Benchmark for Yb4OCl6 (P63mc)

Volume: calculated: r²SCAN 21.99 Å³/atom | experiment: 22.70 Å³/atom (diffraction)